Computed values

Within PBE, ordered ZnS0.75Se0.25 [P3m1] is found to have a theoretical direct gap Eg,dir of 1.475 eV.
Within HSE06, Zn4S3O [P3m1] (+1% biaxial strain in the (0001) plane) is found to have a theoretical direct gap Eg,dir of 2.133 eV.
Within revPBE, Sr2TiGeO6 [Fm-3m] (on the lattice of Sr2HfGeO6) is found to have a theoretical direct gap Eg,dir of 2.194 eV.
Within HSE06@PBE, Y2GaBN4 [P3m1] (at 3 GPa) is found to have a theoretical direct gap Eg,dir of 2.026 eV.
rutile hafnia was studied in PBEsol0, where its theoretical direct gap Eg,dir equals 6.278 eV. When HfO2 (monoclinic, P21/c) is measured, the smallest direct gap is 5.61 eV (powder, 300 K, diffuse reflectance).
Within PW91, MgZn2O3 [P3m1] (+1.5% biaxial strain in the (0001) plane) is found to have a theoretical direct gap Eg,dir of 1.231 eV. As measured, MgZn2O3 (alloy, P63mc) has a band gap of 3.99 eV (film, optical transmission).
Within GW (G0W0 from PBE), ScBiAl2O6 [R3] is found to have a theoretical direct gap Eg,dir of 4.436 eV.
Within r2SCAN, 4H-silicon carbide (+1.5% biaxial strain in the (0001) plane) is found to have a theoretical direct gap Eg,dir of 3.827 eV. As measured, unstrained SiC (cubic, F-43m) has a smallest direct gap of 6.0 eV (300 K).
Within revPBE+D3, alpha-cesium chloride [Pm-3m] (-1% biaxial strain in the (111) plane) is found to have a theoretical direct gap Eg,dir of 5.224 eV. When unstrained CsCl (Pm-3m) is measured, the band gap is 8.3 eV.
Pb2TiSnO6 [P4/mmm] was studied in LDA, where its theoretical direct gap Eg,dir equals 1.726 eV.
Al3NAs2 [I-4m2] was studied in r²SCAN+D3(BJ), where its theoretical direct gap Eg,dir equals 0.697 eV.
Within PBE0@PBE, a sheet of ZrSe2 (zirconium diselenide) (-1.2% uniaxial strain along a shortest lattice vector) is found to have a theoretical direct gap Eg,dir of 2.656 eV.
Ge3SSeTe [P3m1] (on the lattice of Sn3SSeTe) was studied in LDA+SOC, where its theoretical direct gap Eg,dir equals 0.854 eV.
Cd3ZnSe4 [Cm] (+1% biaxial strain in the (010) plane) was studied in PBE, where its theoretical direct gap Eg,dir equals 0.638 eV.
CaTi2O5 [Pmmn] (at 10 GPa) was studied in HSE06, where its theoretical direct gap Eg,dir equals 4.317 eV.
Within GW (G0W0 from PBE), SbTaO4 [Cmmm] is found to have a theoretical direct gap Eg,dir of 1.526 eV. In experiments on SbTaO4 (Pna21), the band gap is 3.7 eV (powder, diffuse reflectance).